Calculated properties

SevenNet-l3i5 (machine-learned potential) gives Cu3Sn (Pmmn) a volume of 14.4 Å³/atom. When it is measured, the volume is 14.05 Å³/atom (diffraction). MACE-MPA-0 (machine-learned potential) predicts that Na4CuPdF8 (P-1) (+1.6% equibiaxial strain in (100)) has an energy relative to the unstrained cell of 1.128 meV/atom and a mean in-plane stress, positive in tension of 0.795 GPa. r²SCAN gives Ni2Al (P-3m1) (+4.5% [11-20] uniaxial strain, lateral dimensions fixed) a density of states within about 0.2 eV of the Fermi level of 0.616 states/eV per atom, an energy relative to the unstrained cell of 22.19 meV/atom and a uniaxial stress, positive in tension of 13.28 GPa. GGA-PBEsol predicts that Mo3CrN4 (P2/m) (+2% equibiaxial strain in (001)) (remark: doubtful) has a lattice constant a of 4.940 Å, a lattice constant b of 2.860 Å, a lattice constant c of 5.455 Å, a density of 8.530 g/cm³, a mean distance to the nearest neighbour of 2.112 Å and a shortest distance from Mo to its first shell of neighbours of 2.122 Å. PET-OMat-S (machine-learned potential) gives LuScO3 (R3m) (+3% uniaxial strain along [0001], other dimensions held) (remark: without LO-TO splitting) a highest zone-center phonon of 571 cm-1. GGA-PBE predicts that ZrTiTa2Ir4Si4 (Pm) (under biaxial strain of -3% in the (001) plane, other dimensions fixed) has a mean distance to the nearest neighbour of 2.468 Å, a shortest distance from Ti to its first shell of neighbours of 2.614 Å and a longest distance from Ti to its first shell of neighbours of 2.970 Å. r²SCAN gives ScCu2AlO4 (C2/m) a theoretical smallest direct gap of 2.393 eV. GGA-PBEsol gives WCu (P4/nmm) a density of 14.81 g/cm³, a mean distance to the nearest neighbour of 2.571 Å, a lattice constant a of 3.176 Å, a lattice constant c of 5.500 Å and a mean distance from the W site to its 14 nearest neighbours of 2.822 Å.